DFT results

ordered Sr₀.₅Ca₂.₅IrO₆ in P1, no. 1 was studied in PBEsol, where its largest spin moment on one atom equals 1.158 μB.
Within LDA+U, C16H28CuN2O2 in C2/c (-2.25% biaxial strain in the (100) plane) is found to have a largest spin moment on one atom of 0.589 μB.
Within TASK, LiCoCl₃ in Cmc2₁, no. 36 (spins ferromagnetic) is found to have a largest spin moment on one atom of 2.568 μB.
Within N12-SX, CuV₂O₆ in P1̄, no. 2 (-2.4% biaxial strain in the (001) plane) is found to have a largest spin moment on one atom of 0.748 μB. As measured, unstrained CuV2O6 (triclinic, P-1) has an ordered moment of 0.7 μB (for Cu, 0 K, powder neutron diffraction with NMR extrapolation).
AmOCl in P4/nmm (+0.75% uniaxial strain along [110]) was studied in PBEsol+SOC, where its largest spin moment on one atom equals 5.647 μB and its largest orbital moment on one atom, in size equals 1.506 μB.
Within HSE06, InSnCrCl₆ in P3, no. 143 (+4.5% shear strain between [1-100] and [11-20]) is found to have a largest spin moment on one atom of 2.837 μB.
Within PBEsol, Cu₂CoI₄ in Fmm2, no. 42 (+1.5% biaxial strain in the (001) plane) is found to have a largest spin moment on one atom of 2.102 μB, a median energy of the optical transitions of 1.722 eV, an energy relative to the unstrained cell of 1.154 meV/atom and a mean in-plane stress, positive in tension of 0.445 GPa.
Within PBEsol, TlUF₆ in R3̄, no. 148 is found to have a largest spin moment on one atom of 1.067 μB.
Within HSE06, MnSnS4 in P2/m (spins alternating (001) planes) is found to have a largest spin moment on one atom of 3.570 μB.
Within PBEsol, CrHfF₆ in I4/mmm, no. 139 (spins alternating (101) planes) is found to have a largest spin moment on one atom of 3.689 μB and an energy relative to the ferromagnetic start of -1.75 meV per Cr atom.
Within HSE06, Li₂MnSnSe₄ in I4̄, no. 82 (-1.5% biaxial strain in the (110) plane) is found to have a largest spin moment on one atom of 4.457 μB.
Within MS1, RbFeF₆ in R3̄, no. 148 (on the lattice of KFeF6) is found to have a largest spin moment on one atom of 2.353 μB.
weberite Na₂NiCrF₇ (-1.5% biaxial strain in the (001) plane) was studied in PBEsol, where its largest spin moment on one atom equals 2.835 μB, its energy relative to the unstrained cell equals 2.966 meV/atom and its mean in-plane stress, positive in tension equals -2.153 GPa.
Within LDA, CrNiF₆ in R3̄, no. 148 (remark: doubtful: the run may have ended in a false, metastable or unconverged electronic or spin state) is found to have a largest spin moment on one atom of 0.000 μB.
Within PBEsol, ZrVSi₂O₇ in C2, no. 5 (spins alternating (110) planes) is found to have a largest spin moment on one atom of 2.488 μB and an energy relative to the ferromagnetic start of -4.38 meV per V atom.
Within PBEsol+SOC, KNiRhCl₆ in P3̄1m, no. 162 is found to have a largest spin moment on one atom of 1.230 μB, a largest orbital moment on one atom, in size of 0.108 μB and an energy relative to the P312 order of 69.44 meV/atom.